DFT results

Formula  Space group  Functional  Result  experimental value
Ge2SeS  R3m  HSE06  calculated E_g (direct) 0.89 eV  Ge2SeS (alloy, Pnma): smallest direct gap = 1.38 eV (polarised absorption and photoreflectance)
LiTlO2  I41/amd  r2SCAN+rVV10  formation energy -1.29 eV per atom  -